BaPtBiO6 in P312
functional: DFT (r2SCAN)
volume per atom: 16.5 Å³ per atom

triclinic Pb2Cd2SnSe5 in P-1, triclinic, pressure: 2 GPa
functional: hybrid DFT (HSE06)
theoretical direct band gap: 1.364 eV

cubic Mn2CoIn in F-43m, cubic, (001) plane strained biaxially by +1.2%
functional: DFT-PBEsol
remark: doubtful
orbital contribution to the magnetic moment of the most magnetic element: 0.015 μB
strain energy Es: 1.740 meV atom⁻¹
mean in-plane stress σ∥ (positive = tensile): 1.578 GPa

monoclinic Sr2Sb2O2Se3 in C2/m, monoclinic
functional: DFT (r2SCAN)
theoretical band-gap energy: 0.93 eV
lab value: Sr2Sb2O2Se3 (P21/c): band gap = 1.72 eV (powder, diffuse reflectance)